Formula  Symmetry  System  expt.  Functional  Remark  Result
Ge$_2$SSe  -  2D sheet  -  SevenNet-l3i5 (machine-learned potential)  without LO-TO splitting  highest phonon wavenumber at q = 0 (without LO–TO splitting) 264 cm^-1
SiGa  I$\bar{4}$m2, no. 119  -  -  SevenNet-0 (machine-learned potential)  -  cell volume per atom 17.4 Å3/atom
ZnNiC2O6  R-3  -  -  PBE  -  crystal density 4.255 g/cm^3; average distance from each atom to its closest neighbor 1.462 angstrom; cell parameter a 4.680 angstrom; c-axis lattice parameter 15.07 angstrom; average distance from the Zn site to its 6 nearest neighbors 2.144 angstrom
ZrTaAl$_2$  P4/mmm, no. 123  -  -  PBE  -  crystal density 7.527 g/cm^3; average distance from each atom to its closest neighbor 2.940 angstrom; cell parameter a 4.158 angstrom; c-axis lattice parameter 4.162 angstrom; average distance from the Al site to its 12 nearest neighbors 2.941 angstrom
Mg$_2$ZnSn$_2$  P2/c, no. 13  -  -  r2SCAN  -  formation enthalpy 0.06 eV/atom
W$_2$CoNi  Pmmm, no. 47  -  -  SevenNet-0 (machine-learned potential)  -  cell volume per atom 13.3 Å3/atom
GaAl$_3$O$_6$  R$\bar{3}$, no. 148  R$\bar{3}$ chemical order, 50% hetero-pairs  GaAl3O6 (alloy, R-3c): band gap = 7.88 eV (film, XPS energy-loss onset)  WC  -  theoretical band gap E$_g$ 4.79 eV
PbSi$_4$C$_4$Sn  P3m1, no. 156  -  -  PET-OMat-S (machine-learned potential)  -  cell volume per atom 15.1 Å3/atom
NbGeO$_4$  Cmmm, no. 65  -  -  PBE  -  density of electronic states g(E) within roughly 0.2 eV on either side of the Fermi level 0.249 states/eV per atom; Voigt–Reuss–Hill shear modulus 117.8 GPa; Young's modulus E in the Hill approximation 297.4 GPa; ν$_H$ 0.262; speed of sound (longitudinal, polycrystalline) 7.910 km/s; transverse wave speed c$_T$ in a polycrystalline solid 4.494 km/s
HfGeSi4N8  R3m  -2% biaxial strain in the (10-10) plane  -  LDA  -  electron effective mass 0.39 m₀
WMo$_3$N$_4$  P$\bar{6}$m2, no. 187  under biaxial strain of +3% in the (0001) plane  -  r2SCAN  -  cell volume per atom 10.5 Å3/atom
InAlBi2  Pmmm  -  -  PBE  -  cell volume per atom 28.5 Å3/atom
SiC$_7$  P$\bar{4}$3m, no. 215  -  -  PBE  -  bulk modulus K 333 GPa
cubic perovskite SrZrO$_3$  -  -  a = 4.154 Å (cubic perovskite), density = 5.48 g/cm³ (cubic perovskite, pycnometry)  PBEsol  -  cell parameter a 4.134 angstrom; crystal density 5.333 g/cm^3; average distance from each atom to its closest neighbor 2.238 angstrom; shortest bond length from Sr to its first coordination sphere 2.923 angstrom; first-shell Sr bond distance (max.) 2.923 angstrom
GaB$_3$P$_4$  P$\bar{4}$3m, no. 215  -  -  revPBE+D3(BJ)  -  theoretical band gap E$_g$ 0.31 eV
chalcopyrite MgSiP$_2$  -  -  band gap = 2.34 eV (chalcopyrite, UV-vis-NIR transmittance)  HSE06@PBE  -  theoretical band gap E$_g$ 1.93 eV
Zr$_2$Ti$_3$N$_5$  C2/m, no. 12  -  -  r2SCAN  -  density of electronic states g(E) within roughly 0.2 eV on either side of the Fermi level 0.409 states/eV per atom
BiSbO$_4$  Cmmm, no. 65  under biaxial strain of +0.8% in the (001) plane  unstrained BiSbO4 (C2/c): static permittivity = 20.1 (powder, dielectric measurement at 1 MHz)  PBEsol  -  static k value 22.6
WMoIrAg  Pmm2, no. 25  uniaxial strain ∥ [100]: +0.8%  -  LDA  -  cell volume per atom 14.9 Å3/atom
rock-salt NbC  -  -  volume = 11.16 Å³/atom (diffraction)  r2SCAN  -  cell volume per atom 11.2 Å3/atom
Hf2Ti3N5  R-3m  +2% biaxial strain in the (0001) plane  -  PET-OMat-S (machine-learned potential)  -  cell volume per atom 10.7 Å3/atom
PbVO3  P4mm  spins ferromagnetic  -  SCAN  doubtful: it includes the strain energy of another functional's geometry  formation enthalpy -2.17 eV/atom
CdZn3S4  P3m1  +1.2% uniaxial strain along [1-100]  -  PBEsol  -  electron effective mass 0.16 m₀
In$_2$NAs  P$\bar{4}$m2, no. 115  -  -  PBEsol  without LO-TO splitting  highest phonon wavenumber at q = 0 (without LO–TO splitting) 403 cm^-1